First-principles data

## trigonal ZrSnS4 (space group P-3m1, trigonal), 1/1 superlattice
rev-vdW-DF2 results
lattice thermal conductivity (κ_xx + κ_yy + κ_zz)/3 at 300 K: 9.818 W/mK
basal-plane (⊥ c) lattice thermal conductivity at T = 300 K: 13.77 W/mK
average κ_L at 300 K (isotopically pure): 10.02 W/mK

## CdHgZn2Te4 (space group P-42m)
r2SCAN results
remark: doubtful
lattice thermal conductivity (κ_xx + κ_yy + κ_zz)/3 at 300 K: 2.257 W/mK
basal-plane (⊥ c) lattice thermal conductivity at T = 300 K: 2.378 W/mK
phonon thermal conductivity along the c-axis at 300 K: 2.015 W/mK
average κ_L at 300 K (isotopically pure): 2.285 W/mK

## rhombohedral Al2O3 (space group R3m, rhombohedral)
PET-OMat-S (machine-learned potential) results
lattice thermal conductivity (κ_xx + κ_yy + κ_zz)/3 at 300 K: 14.65 W/mK
basal-plane (⊥ c) lattice thermal conductivity at T = 300 K: 14.30 W/mK
phonon thermal conductivity along the c-axis at 300 K: 15.35 W/mK
average κ_L at 300 K (isotopically pure): 14.67 W/mK
measured: Al2O3 (corundum, R-3c): thermal conductivity 0.3 W/(cm K), or 30 W/(m K) (in the basal plane, 298 K); Al2O3 (phase not stated): thermal conductivity 0.29 W/(cm K) (ceramic, 99 wt% Al2O3), thermal conductivity 0.35 W/(cm K) (along c, 298 K)

## Mg3ZnO4 (space group C2/m), at 1.5 GPa
PET-OMat-S (machine-learned potential) results
lattice thermal conductivity (κ_xx + κ_yy + κ_zz)/3 at 300 K: 11.76 W/mK
average κ_L at 300 K (isotopically pure): 12.16 W/mK

## chalcostibite CuSbS2 (space group Pnma), -1.5% biaxial strain in the (001) plane
PET-MAD-S 1.6 (machine-learned potential) results
lattice thermal conductivity (κ_xx + κ_yy + κ_zz)/3 at 300 K: 2.599 W/mK
average κ_L at 300 K (isotopically pure): 2.607 W/mK
measured: unstrained CuSbS2 (Pnma): thermal conductivity 1.5 W/(m K) (300 K)

## trigonal Mg6SeO5 (space group P31m, trigonal)
r2SCAN results
lattice thermal conductivity (κ_xx + κ_yy + κ_zz)/3 at 300 K: 14.57 W/mK
basal-plane (⊥ c) lattice thermal conductivity at T = 300 K: 13.06 W/mK
phonon thermal conductivity along the c-axis at 300 K: 17.60 W/mK
average κ_L at 300 K (isotopically pure): 15.26 W/mK

## Na2HgO2 (space group I4/mmm), -0.5% uniaxial strain along [100]
PET-OMAD-S+D3(BJ) (machine-learned potential) results
lattice thermal conductivity (κ_xx + κ_yy + κ_zz)/3 at 300 K: 7.176 W/mK
basal-plane (⊥ c) lattice thermal conductivity at T = 300 K: 6.628 W/mK
phonon thermal conductivity along the c-axis at 300 K: 8.271 W/mK
average κ_L at 300 K (isotopically pure): 7.224 W/mK

## rhombohedral MgZnSe2 (space group R3m, rhombohedral), at 1.5 GPa
r2SCAN results
lattice thermal conductivity (κ_xx + κ_yy + κ_zz)/3 at 300 K: 13.75 W/mK
basal-plane (⊥ c) lattice thermal conductivity at T = 300 K: 14.30 W/mK
phonon thermal conductivity along the c-axis at 300 K: 12.64 W/mK
average κ_L at 300 K (isotopically pure): 14.58 W/mK

## hexagonal CuAuAl2O4 (space group P-6m2, hexagonal), 1/1 superlattice
r2SCAN results
lattice thermal conductivity (κ_xx + κ_yy + κ_zz)/3 at 300 K: 35.97 W/mK
basal-plane (⊥ c) lattice thermal conductivity at T = 300 K: 40.89 W/mK
phonon thermal conductivity along the c-axis at 300 K: 26.12 W/mK
average κ_L at 300 K (isotopically pure): 36.19 W/mK

## orthorhombic CaZnO2 (space group Pnma, orthorhombic)
r2SCAN results
lattice thermal conductivity (κ_xx + κ_yy + κ_zz)/3 at 300 K: 3.406 W/mK
average κ_L at 300 K (isotopically pure): 3.445 W/mK

## tetragonal AlB2As3 (space group I-4m2, tetragonal), at 2.5 GPa
PET-OMat-S (machine-learned potential) results
lattice thermal conductivity (κ_xx + κ_yy + κ_zz)/3 at 300 K: 90.30 W/mK
basal-plane (⊥ c) lattice thermal conductivity at T = 300 K: 107.0 W/mK
phonon thermal conductivity along the c-axis at 300 K: 56.89 W/mK
average κ_L at 300 K (isotopically pure): 91.98 W/mK

## cubic Ca6SnO8 (space group Fm-3m, cubic), at 1.5 GPa
PET-OMat-S+D3(BJ) (machine-learned potential) results
lattice thermal conductivity (κ_xx + κ_yy + κ_zz)/3 at 300 K: 9.247 W/mK
average κ_L at 300 K (isotopically pure): 9.392 W/mK

## tetragonal Tl2AsBi (space group I-42d, tetragonal)
PBEsol results
remark: doubtful; metallic, and in good metals electrons carry most of the heat; the lattice part leaves out scattering by electrons, so may be too high
lattice thermal conductivity (κ_xx + κ_yy + κ_zz)/3 at 300 K: 0.496 W/mK
basal-plane (⊥ c) lattice thermal conductivity at T = 300 K: 0.529 W/mK
average κ_L at 300 K (isotopically pure): 0.496 W/mK

## beta-GaS, +2.25% axial strain in the [0001] direction
r2SCAN+D3(BJ) results
lattice thermal conductivity (κ_xx + κ_yy + κ_zz)/3 at 300 K: 27.88 W/mK
basal-plane (⊥ c) lattice thermal conductivity at T = 300 K: 41.30 W/mK
phonon thermal conductivity along the c-axis at 300 K: 1.046 W/mK
average κ_L at 300 K (isotopically pure): 30.10 W/mK
measured: unstrained GaS (P63/mmc): thermal conductivity 10 W/(m K) (single crystal, in the basal plane, 295 K, steady-state heat flow)

## tetragonal YAgTe2 (space group P-42_1m, tetragonal)
PET-MAD-S 1.6 (machine-learned potential) results
lattice thermal conductivity (κ_xx + κ_yy + κ_zz)/3 at 300 K: 1.566 W/mK
basal-plane (⊥ c) lattice thermal conductivity at T = 300 K: 1.581 W/mK
phonon thermal conductivity along the c-axis at 300 K: 1.535 W/mK
average κ_L at 300 K (isotopically pure): 1.571 W/mK

## orthorhombic MgCN2 (space group Pnma, orthorhombic), at 3 GPa
PET-OMat-S (machine-learned potential) results
lattice thermal conductivity (κ_xx + κ_yy + κ_zz)/3 at 300 K: 13.10 W/mK
average κ_L at 300 K (isotopically pure): 13.48 W/mK

## rhombohedral MgInAlO4 (space group R3m, rhombohedral), +3% axial strain in the [0001] direction
PET-MAD-S 1.6+D3(BJ) (machine-learned potential) results
lattice thermal conductivity (κ_xx + κ_yy + κ_zz)/3 at 300 K: 23.50 W/mK
basal-plane (⊥ c) lattice thermal conductivity at T = 300 K: 29.44 W/mK
phonon thermal conductivity along the c-axis at 300 K: 11.62 W/mK
average κ_L at 300 K (isotopically pure): 23.69 W/mK

## tetragonal B2PAs (space group P-4m2, tetragonal), +3% shear deformation between [100] and [001]
PET-MAD-S 1.6 (machine-learned potential) results
lattice thermal conductivity (κ_xx + κ_yy + κ_zz)/3 at 300 K: 355.9 W/mK
basal-plane (⊥ c) lattice thermal conductivity at T = 300 K: 380.7 W/mK
phonon thermal conductivity along the c-axis at 300 K: 306.5 W/mK
average κ_L at 300 K (isotopically pure): 375.2 W/mK

## diamond-cubic Ge (space group Fd-3m), at 2 GPa
PET-OMAD-S (machine-learned potential) results
lattice thermal conductivity (κ_xx + κ_yy + κ_zz)/3 at 300 K: 44.97 W/mK
average κ_L at 300 K (isotopically pure): 50.22 W/mK
measured: Ge (diamond, Fd-3m) at ambient pressure: thermal conductivity 59.9 W/(m K) (300 K)

## tetragonal In4N2PAs (space group P-42m, tetragonal)
PET-MAD-S 1.6 (machine-learned potential) results
remark: metallic, and in good metals electrons carry most of the heat; the lattice part leaves out scattering by electrons, so may be too high
lattice thermal conductivity (κ_xx + κ_yy + κ_zz)/3 at 300 K: 23.37 W/mK
basal-plane (⊥ c) lattice thermal conductivity at T = 300 K: 25.32 W/mK
phonon thermal conductivity along the c-axis at 300 K: 19.47 W/mK
average κ_L at 300 K (isotopically pure): 23.42 W/mK

## CdI2-type HfSe2
PET-MAD-S 1.6+D3(BJ) (machine-learned potential) results
lattice thermal conductivity (κ_xx + κ_yy + κ_zz)/3 at 300 K: 5.994 W/mK
basal-plane (⊥ c) lattice thermal conductivity at T = 300 K: 8.278 W/mK
phonon thermal conductivity along the c-axis at 300 K: 1.427 W/mK
average κ_L at 300 K (isotopically pure): 6.045 W/mK

## cubic NaSrP (space group F-43m, cubic)
r2SCAN results
lattice thermal conductivity (κ_xx + κ_yy + κ_zz)/3 at 300 K: 5.227 W/mK
average κ_L at 300 K (isotopically pure): 5.236 W/mK

## trigonal CdZn2O3 (space group P3m1, trigonal)
PET-OMat-S+D3(BJ) (machine-learned potential) results
lattice thermal conductivity (κ_xx + κ_yy + κ_zz)/3 at 300 K: 9.921 W/mK
basal-plane (⊥ c) lattice thermal conductivity at T = 300 K: 12.36 W/mK
phonon thermal conductivity along the c-axis at 300 K: 5.043 W/mK
average κ_L at 300 K (isotopically pure): 10.45 W/mK

## cubic GaN
r2SCAN results
lattice thermal conductivity (κ_xx + κ_yy + κ_zz)/3 at 300 K: 216.1 W/mK
average κ_L at 300 K (isotopically pure): 308.7 W/mK
measured: GaN (hexagonal, P63mc): thermal conductivity 210 W/(m K)

## tetragonal BaSrF2Br2 (space group P4mm, tetragonal)
PET-MAD-S 1.6 (machine-learned potential) results
lattice thermal conductivity (κ_xx + κ_yy + κ_zz)/3 at 300 K: 1.691 W/mK
basal-plane (⊥ c) lattice thermal conductivity at T = 300 K: 2.015 W/mK
phonon thermal conductivity along the c-axis at 300 K: 1.044 W/mK
average κ_L at 300 K (isotopically pure): 1.698 W/mK

## ZnGePAs (space group I212121)
PET-OMAD-S (machine-learned potential) results
lattice thermal conductivity (κ_xx + κ_yy + κ_zz)/3 at 300 K: 18.75 W/mK
average κ_L at 300 K (isotopically pure): 19.52 W/mK

## LiGaO2 (space group I-42d)
PET-OMAD-S (machine-learned potential) results
lattice thermal conductivity (κ_xx + κ_yy + κ_zz)/3 at 300 K: 21.45 W/mK
basal-plane (⊥ c) lattice thermal conductivity at T = 300 K: 18.74 W/mK
phonon thermal conductivity along the c-axis at 300 K: 26.88 W/mK
average κ_L at 300 K (isotopically pure): 21.99 W/mK
measured: LiGaO2 (Pna21): thermal conductivity 17 W/(m K) (single crystal, 295 K, 3-omega)

## cubic IrAsTe (space group P2_13, cubic)
PET-MAD-S 1.6 (machine-learned potential) results
lattice thermal conductivity (κ_xx + κ_yy + κ_zz)/3 at 300 K: 19.01 W/mK
average κ_L at 300 K (isotopically pure): 19.43 W/mK

## B4P2AsSb (space group Amm2), at 7.5 GPa
PET-OMat-S (machine-learned potential) results
lattice thermal conductivity (κ_xx + κ_yy + κ_zz)/3 at 300 K: 232.4 W/mK
average κ_L at 300 K (isotopically pure): 276.0 W/mK

## orthorhombic HgZn3Te4 (space group Amm2, orthorhombic)
PET-OMAD-S (machine-learned potential) results
lattice thermal conductivity (κ_xx + κ_yy + κ_zz)/3 at 300 K: 2.328 W/mK
average κ_L at 300 K (isotopically pure): 2.361 W/mK

## orthorhombic BeZnSeTe (space group Pmm2, orthorhombic), +2.4% axial strain in the [001] direction
PET-MAD-S 1.6 (machine-learned potential) results
lattice thermal conductivity (κ_xx + κ_yy + κ_zz)/3 at 300 K: 18.42 W/mK
average κ_L at 300 K (isotopically pure): 19.97 W/mK

## cubic MgTe (space group Fm-3m, cubic), at 1 GPa
PET-OMat-S (machine-learned potential) results
lattice thermal conductivity (κ_xx + κ_yy + κ_zz)/3 at 300 K: 5.391 W/mK
average κ_L at 300 K (isotopically pure): 5.501 W/mK